{"formula": "stannite-type Cu2CdSnSe4", "case": "[001] axis strained uniaxially by +3%", "xc": "r²SCAN", "average volume per atom [Å³/atom]": 24.7, "expt.": "unstrained Cu2CdSnSe4 (I-42m): volume 24.26 Å³/atom (diffraction)"}
{"formula": "Ta2O5", "sg": "C2/m", "case": "at 9 GPa", "xc": "r²SCAN", "remark": "without LO-TO splitting", "maximum zone-center phonon frequency (no LO-TO splitting) [cm^-1]": 1030}
{"formula": "AgRhS2", "sg": "No. 166", "xc": "SOGGA", "harmonic average of the effective mass of holes over crystal directions [mₑ]": 0.870, "arithmetic mean of the Voigt and Reuss shear moduli [GPa]": 24.39, "VRH-averaged elastic modulus E [GPa]": 68.00, "elastic stiffness coefficient c11 [GPa]": 137.2, "elastic stiffness coefficient c12 [GPa]": 64.40}
{"formula": "Heusler TiCo2Si", "xc": "LDA", "magnetic moment per atom [μ_B/atom]": 0.44, "expt.": "saturation moment per atom 0.49 μB (L2_1 Heusler, 5 K, SQUID magnetometry)"}